DFT results

Ca6Mg2O (space group Fm-3m) was studied in r²SCAN+D4, where its DOS near EF (about ±0.2 eV) equals 0.722 states/eV per atom.
Pd2Co3La (space group Cmmm, orthorhombic) (uniaxial strain ∥ [010]: -3%, transverse dimensions constant) was studied in MACE-MPA-0 (machine-learned potential), where its lowest zone-centre optic mode frequency (negative when imaginary) equals 76.33 1/cm.
Sn2ZrSe4Te2 (space group P3m1, trigonal) was studied in LDA, where its DOS near EF (about ±0.2 eV) equals 0.198 states/eV per atom.
Within vdW-DF-cx, LiVN2 (space group I-42d) is found to have a ΔEf of -1.1 eV/atom.
Within PBEsol, Pd2P4S5O7 (space group P1) (remark: doubtful) is found to have an electron band mass of 2.66 m0.
Within PET-OMAD-S (machine-learned potential), CaAu4Sb2 (space group R-3m, rhombohedral) is found to have a bulk modulus of 65 GPa.
When Cd0.6Mg0.4Te (alloy, F-43m) is measured, the band gap is 2.35 eV (film, 5 K). Mg2Cd3Te5 (space group I-4m2) was studied in LDA, where its calculated bandgap energy equals 1.2 eV.
CaTa2O6 (space group P4/mmm) was studied in HSE06, where its calculated density equals 6.875 g/cm³, its mean nearest-neighbor separation equals 2.032 Å, its unit cell dimension a equals 3.906 Å, its lattice constant c equals 7.882 Å and its Ca-site bond length averaged over the 12 nearest neighbours equals 2.686 Å.
ZrMgNa2Se4 (space group P2/m, monoclinic) (under biaxial strain of +0.5% in the (010) plane) was studied in r2SCAN, where its E_strained − E_unstrained equals 0.329 meV per atom and its mean in-plane stress (negative in compression) equals 0.454 GPa.
Nb3HfC2N2 (space group P3m1, trigonal) was studied in PBEsol+DMFT, where its largest local d moment surviving at long times in the paramagnet equals 0.134 μ_B, its highest instantaneous on-site magnetic moment of the d electrons equals 1.645 μ_B and its quasi-particle mass in units of the bare band mass equals 1.112.
Within PBEsol, Sn3CuSr2 (space group Cm, monoclinic) is found to have an atomic volume of 27 Å³ per atom.
Si3GeTe4I4 (space group P1, triclinic) (-2.25% biaxial strain parallel to (010), zero out-of-plane strain) was studied in PET-OMat-S+D3(BJ) (machine-learned potential) (remark: without LO-TO splitting), where its highest optical phonon frequency at Γ equals 472 1/cm.
InFe2Mn (space group Fm-3m, cubic) was studied in v2-sregTM, where its DOS near EF (about ±0.2 eV) equals 0.871 states/eV per atom, its mean Fermi velocity ⟨vF⟩ equals 1.391 10⁵ m/s, its electron spin polarization in an energy window around EF equals 91.82 % and its largest atomic spin magnetic moment equals 2.909 μ_B.
GaAlY2O4S2 (space group I4mm, tetragonal) was studied in WC, where its calculated bandgap energy equals 2.3 eV.
Within MACE-MPA-0 (machine-learned potential), ZnCd3STe3 (space group P3m1) is found to have an atomic volume of 33 Å³ per atom.
Measurements on unstrained GaAgSe2 (I-42d) find a band gap of 1.8 eV. Within HSE06, chalcopyrite GaAgSe2 (+0.8% uniaxial deformation along [110]) is found to have a calculated lowest direct bandgap of 1.386 eV, an E_strained − E_unstrained of 0.270 meV per atom and a longitudinal stress in uniaxial tension (+) or compression (−) of 0.432 GPa.
Within HSE06, CdSe (space group Fm-3m, cubic) (under biaxial strain of +1% in the (001) plane) is found to have an E_strained − E_unstrained of 1.752 meV per atom and a mean in-plane stress (negative in compression) of 1.187 GPa.
Within PET-MAD-S 1.6 (machine-learned potential), NiAs-type TiSe (under biaxial strain of -1% in the (11-20) plane) is found to have an E_strained − E_unstrained of 2.389 meV per atom and a mean in-plane stress (negative in compression) of -2.218 GPa.
Within rVV10, AuAs (space group P4/nmm, tetragonal) (remark: doubtful) is found to have a DOS near EF (about ±0.2 eV) of 0.290 states/eV per atom and a mean Fermi velocity ⟨vF⟩ of 6.486 10⁵ m/s.
Measurements on unstrained LaRhAs (I41md) find a volume of 21.84 Å³/atom (diffraction). Within r2SCAN, LaRhAs (space group I41md) (-2.25% biaxial strain in the (001) plane) is found to have an atomic volume of 22 Å³ per atom.
Al8NiSc2 (space group P4/mmm, tetragonal) was studied in r²SCAN+SOC, where its calculated bandgap energy equals 0.0 eV.
ZnMgSSe (space group P4/mmm, tetragonal) was studied in HSE06, where its atomic volume equals 18 Å³ per atom.
Experimentally, unstrained AlN (zincblende, F-43m) has a band gap of 5.4 eV (indirect). Within r2SCAN, 3C-AlN (uniaxial strain ∥ [111]: -1.5%, transverse dimensions constant) is found to have a calculated bandgap energy of 3.9 eV.
Within PBEsol, TaLiN2 (space group I-42d, tetragonal) (remark: without LO-TO splitting) is found to have a highest optical phonon frequency at Γ of 919 1/cm.
LiF2 (space group P-1, triclinic) was studied in PBEsol, where its unit cell dimension a equals 3.209 Å, its b-axis lattice constant equals 3.245 Å, its calculated density equals 2.235 g/cm³ and its mean nearest-neighbor separation equals 1.737 Å.
Within r²SCAN+D3(BJ), Zr2HfS2Se2Te2 (space group Cm, monoclinic) (under biaxial strain of +2.4% in the (001) plane) is found to have a unit cell dimension a of 15.26 Å, a b-axis lattice constant of 3.869 Å, a lattice constant c of 8.907 Å, a calculated density of 5.543 g/cm³, a mean nearest-neighbor separation of 2.660 Å and a shortest S–neighbor distance in the first coordination shell of 2.492 Å.
NiZn2Si (space group P6_3/mmc, hexagonal) was studied in MACE-MPA-0 (machine-learned potential) (remark: without LO-TO splitting), where its highest optical phonon frequency at Γ equals 322 1/cm.
Within PET-OMat-S+D3(BJ) (machine-learned potential), SnZrHf2Se8 (space group P3m1, trigonal) (strained +2.4% in shear between [11-20] and [0001]) (remark: without LO-TO splitting) is found to have a highest optical phonon frequency at Γ of 263 1/cm.
Within WC, CoIrRuTa (space group Pmmm, orthorhombic) is found to have a DOS near EF (about ±0.2 eV) of 0.879 states/eV per atom and a mean Fermi velocity ⟨vF⟩ of 3.873 10⁵ m/s.
Within GAM, SrInO6I (space group P312) is found to have a bulk modulus of 82 GPa.
Within PBEsol, WMnSr2O6 (space group I4/m, tetragonal) (remark: not the ground state) is found to have a total magnetic moment per atom of 0.4 μB/atom.
Rb3Cs3H3Br2Cl (space group Cm, monoclinic) was studied in PBEsol, where its bulk modulus equals 11 GPa.